Simulation summary

tantalum pentoxide [Pbam] by revTPSS (remark: doubtful: it includes the strain energy of another functional's geometry) => energy of formation -2.7 eV per atom [expt.: Ta2O5 (phase not stated): formation enthalpy = -2100 kJ/mol (298 K)]
NbHfC2 [P4/mmm] by PBEsol => density of states within about 0.2 eV of the Fermi level 0.297 states/eV per atom, mean Fermi velocity 7.045 10⁵ m/s, shear modulus (Hill average) 213.4 GPa, Young's modulus (Hill average) 513.5 GPa, elastic constant C11 554.3 GPa, elastic constant C12 191.5 GPa
BiSbSeTe2, free-standing 2D crystal, +3.2% uniaxial strain in its plane, at right angles to a shortest lattice vector by PBEsol => hole mass (harmonic mean over directions) 0.473 m_e
NiPdSi2 [Pmc21], +3% biaxial strain in the (100) plane by PBEsol => volume 13 Å³ per atom
ScCuSiO4 [I212121], at 3 GPa by r2SCAN => mean electron mass 0.67 electron masses
Al2In2S5O [C2] by r2SCAN => mean electron mass 0.18 electron masses
ZrHfS4, free-standing 2D crystal by LDA => ionization potential 6.5 eV
NiPtGeSi [Pm], +2% biaxial strain in the (100) plane by PBEsol => volume 14 Å³ per atom
AuCuSbBi [P3m1] by PBEsol => lowest optical phonon at the zone centre (negative if imaginary) 70.30 cm⁻¹
AlGaBP3 [C2221] by PBE => lattice constant a 5.236 Å, lattice constant b 15.42 Å, lattice constant c 5.146 Å, density 3.204 g/cm³, mean distance to the nearest neighbour 2.135 Å, shortest distance from P to its first shell of neighbours 2.015 Å
Al4WTi [F222] by PBE => net moment 0.2 μB per atom
SnGeN2 [Ima2] by PBEsol => lattice constant a 5.627 Å, lattice constant b 7.692 Å, lattice constant c 5.089 Å, density 6.614 g/cm³, mean distance to the nearest neighbour 1.955 Å
wurtzite aluminum arsenide by PBEsol => shear modulus (Hill average) 37.85 GPa, Young's modulus (Hill average) 96.68 GPa, energy relative to the zinc blende structure 4.88 meV/atom [expt.: AlAs (F-43m): shear modulus = 44 GPa, Young's modulus = 116 GPa]
MoTiN2 [P-6m2] by PBE (remark: doubtful: it includes the strain energy of another functional's geometry) => energy of formation -1.1 eV per atom
Ge7C [P3m1] by MS2 => calculated band gap 0.0 eV
aluminum diboride [P6/mmm], -1.5% biaxial strain in the (0001) plane by PBEsol => volume 8 Å³ per atom
Bi8AuPd [C222] by PET-OMat-S (machine-learned potential) => volume 29 Å³ per atom
CuAu-ordered GaInSb2 [P-4m2], +1% biaxial strain in the (001) plane by PBEsol => volume 32 Å³ per atom
Bi2Te3 [R-3m], +1% biaxial strain in the (0001) plane by PBE+D3(BJ) => strain normal to the (0001) plane -1.086 %
TaSbO5 [Amm2] by RPBE => calculated band gap 1.4 eV
hafnium oxide [P42/nmc], +0.8% uniaxial strain along [100] by B3LYP => calculated band gap 6.6 eV [expt.: unstrained HfO2 (monoclinic, P21/c): band gap = 5.7 eV]
Pd3As [I-4], -2% biaxial strain in the (001) plane by PET-MAD-S 1.6 (machine-learned potential) => volume 15 Å³ per atom
Ga2InN2Sb [Imm2], -2% biaxial strain in the (001) plane by PBEsol => density of states within about 0.2 eV of the Fermi level 0.168 states/eV per atom, mean in-plane stress, positive in tension -3.187 GPa
Al2Ti [Cmmm], +2% uniaxial strain along [010] by PET-OMAD-S (machine-learned potential) => volume 16 Å³ per atom [expt.: unstrained Al2Ti (Cmmm): volume = 16.09 Å³/atom (diffraction)]
BiMg2Sb3O12 [Cmm2] by r2SCAN => elastic Debye temperature 563.9 K
titanium monotelluride [F-43m] by PBE => net moment 1.0 μB per atom
Zn2SeTe [Pm], Pm order with 44% unlike pairs by PBEsol => energy relative to the Pm order with 56% unlike pairs 6.381 meV/atom
HfSSe [P3m1] by rev-vdW-DF2 => density 6.850 g/cm³, mean distance to the nearest neighbour 2.586 Å, lattice constant a 3.673 Å, lattice constant c 6.007 Å, mean distance from the Hf site to its 6 nearest neighbours 2.608 Å
chromium sulfide bromide, free-standing 2D crystal, -1.2% uniaxial strain in its plane, at right angles to a shortest lattice vector by PBE+U => largest spin moment on one atom 2.971 μB
Cu2NiPt [R3m] by MACE-MPA-0 (machine-learned potential) (remark: without LO-TO splitting) => top optical phonon 251 cm⁻¹
GaAgPtIn [F-43m] by PBEsol => density 11.74 g/cm³, mean distance to the nearest neighbour 2.819 Å, lattice constant a 6.510 Å, mean distance from the In site to its 8 nearest neighbours 2.819 Å
AlMo [Cmmm] by r2SCAN => volume 15 Å³ per atom